Calculated properties

InCrCl6 in C2, #5 by r2SCAN → volume 25.9 Å³ per atom
TmCoC in P4_2/mmc, #131 by r2SCAN+rVV10 → G 72 GPa, elastic modulus (E) 186 GPa
SrPtZn in Pnma by r2SCAN → bulk modulus 73 GPa
Cu2MgO4 in I41/amd by HSE06, without spin-orbit coupling → calculated photodiode Eg 2.42 eV
RbMgBO3 in P2_13, #198 by HSE06 → calculated band gap Eg 6.14 eV
ordered ZnSe0.75S0.25 in R3m, #160 by DD-r2SCANH with spin-orbit coupling → calculated band gap Eg 2.83 eV
HgSn(BO3)2 in R-3, #148 by r2SCANh → total magnetic moment per atom 0.00 μB/atom
sodium trititanate in P2_1/m, #11, (100) facet by r2SCAN → surface energy per unit area 0.49 J m⁻²
hexagonal zinc telluride in P6_3mc, #186 by Boltzmann equation in r2SCAN → fraction of the phonon thermal conductivity carried by interband tunneling at 300 K (r2SCAN BTE) 0.27 %, lattice thermal conductivity anisotropy ratio κ_max/κ_min at 300 K (BTE, r2SCAN) 1.03, lattice thermal conductivity along the least conductive direction at 300 K (BTE, r2SCAN) 15.68 W/(m K), average phonon linewidth-to-frequency ratio at 300 K from the Boltzmann transport equation with r2SCAN 0.96 %, average lattice thermal conductivity at 300 K from the Boltzmann transport equation with r2SCAN 15.84 W/(m K); vs experiment: ZnTe (F-43m): thermal conductivity 18 W/(m K) (300 K)
CoNiSi4 in P4/mmm, #123 by r2SCAN → hyperbolic bandwidth 0.00 eV, chroma in the L*a*b* color space 9, L* 65.5, a* -2, yellowness (b*) -8, minimum ħω_p over polarizations 5.54 eV
half-Heusler HfPdSn in F-43m, #216 by r2SCAN → bulk modulus 135 GPa
TaFeP in Pnma, #62 by r2SCAN, for the best-conducting or the mean polarisation (remark: above a zero of ε1 at 0.24 eV that is too damped to count) → energy of the first plasmon for the polarisation of highest conductivity or averaged over polarisations 23.54 eV